| compound | symmetry | system | functional | remark | result | lab value |
|---|---|---|---|---|---|---|
| MgPtPd2 | P4/mmm | -1% biaxial strain in the (001) plane | optPBE-vdW | - | N(E) within ~0.2 eV of EF 1.022 states/eV per atom; mean Fermi speed 3.634 10⁵ m/s; E_strained − E_unstrained 1.070 meV per atom; ⟨σ∥⟩ (tension positive) -1.214 GPa | - |
| Sn2Ge2S2TeSe | Pm, No. 6 | - | vdW-DF3-opt1 | - | enthalpy of formation -0.34 eV atom⁻¹ | - |
| Au2Cu3 | I4/mmm, No. 139 | at 6 GPa | r2SCAN | - | frequency of the lowest Γ-point optical mode (negative values denote imaginary frequencies) 85.66 cm⁻¹ | - |
| TeSe2 | C2/m, No. 12 | ε_[001] = +2%, uniaxial | r2SCAN+D3(BJ) | - | unit-cell edge length a 7.863 Å; lattice parameter b 3.926 Å; lattice parameter c 5.441 Å; calculated density 5.651 g/cc; mean NN distance 2.553 Å; minimum first-shell distance around Se 2.407 Å | - |
| Zn3CdS4 | P-43m, No. 215 | - | r2SCAN+D3(BJ)-ATM | - | calculated smallest direct gap 2.341 eV | Cd0.25Zn0.75S (alloy, P63mc): band gap = 3.2 eV (film, optical absorption) |
| InAl2NAs2 | I-4m2, No. 119 | ε_biax = +3% in the (001) plane, all other strains zero | MS2 | - | E_strained − E_unstrained 21.94 meV per atom; ⟨σ∥⟩ (tension positive) 5.892 GPa | - |
| Cs3SO4F | P-43m | - | vdW-DF3-opt2 | without LO-TO splitting | highest phonon wavenumber at q = 0 (without LO–TO splitting) 1033 cm⁻¹ | - |
| Co3Ga2Ge2 | Immm, No. 71 | - | r2SCAN+rVV10 | - | N(E) within ~0.2 eV of EF 0.465 states/eV per atom | - |